DFT results

When C₆H₉BrN₄O (P-1) is calculated with r2SCAN+rVV10 shifted to the HSE06 gap, the n(0) is 1.74, the high-frequency dielectric constant is 3.02, the 589 nm refractive index is 1.77, the long-wavelength birefringence is 0.339, the Δn(589 nm) is 0.373 and the Abbe's number is 28.
When Pt₂SnTe₃ (P-3m1) is calculated with r2SCAN+rVV10, the ρλ figure of merit along the worst transport axis is 30.7 ×10⁻¹⁶ Ω m².
We ran r²SCAN on NaSr₂CmTi₄O₁₂ (P-42m) and found that its magnitude of the Cm spin magnetic moment with spin-orbit coupling is 6.34 μB and its net spin magnetisation including spin-orbit coupling is 6.83 μB per formula unit.
When MoTe₂ (Cmce) is calculated with r2SCAN+rVV10 shifted to the HSE06 gap, the n(0) is 3.81, the high-frequency dielectric constant is 14.6, the 589 nm refractive index is 4.69, the long-wavelength birefringence is 0.856, the Δn(589 nm) is 1.124 and the absorption threshold for vertical transitions at α = 1 μm⁻¹ is 1.45 eV. As measured, MoTe2 (2H, P63/mmc) has a refractive index of 4.84 (at 1550 nm, in the basal plane, spectroscopic ellipsometry) and an electronic permittivity of 8.4 (along c, 77 K, derived from reflectance at 1.6 um, liquid-nitrogen temperature). As measured, MoTe2 (P63/mmc) has a size of the birefringence of 1.54 (roughly, negative, for light of 1,550 nm, by spectroscopic ellipsometry, on exfoliated multilayer flakes).
When Zr₂NiAs₂ (P6₃/mmc) is calculated with r²SCAN, the density of electronic states at ε_F is 0.16 per eV per atom.
We ran r²SCAN on La2Mg4AgAu (Amm2) and found that its calculated E_gap is 0.00 eV.
We ran HSE on CuVO(SeO₃)₂ (P2₁/c) and found that its calculated minimum vertical gap between the valence and conduction bands is 2.90 eV.
We ran r2SCAN+U on Ag₂MgCrF₇ weberite and found that its hole effective mass along the c axis is 5.5 m0, its hole mass along the a-axis is 19 m0 and its hole eff. mass (b direction) is 24 m0.
We ran r2SCAN+rVV10 on Y₆Ge₂BiTe₃ (C2/m) and found that its color coordinate L* is 66, its a* value is 2, its CIELAB yellow-blue coordinate b* is 1 and its chroma C* is 2.
When PbBeSi₂O₆ (C2/c) is calculated with HSE, the calculated E_gap is 4.86 eV.
When K4PbU3O12 (Im-3m) is calculated with r²SCAN, the average Bader charge of K is 0.87 e, the average Bader charge of Pb is 1.49 e, the average Bader charge of U is 2.98 e and the average Bader charge of O is -1.16 e.
When KAg₃ZrS₄ (P-43m) is calculated with r2SCAN+rVV10 shifted to the HSE06 gap, the n(0) is 2.20, the high-frequency dielectric constant is 4.84, the 589 nm refractive index is 2.32, the absorption threshold for vertical transitions at α = 1 μm⁻¹ is 3.11 eV, the calculated absorption onset energy minus bandgap is 0.68 eV and the absorption threshold for vertical transitions at α = 10 μm⁻¹ is 4.00 eV.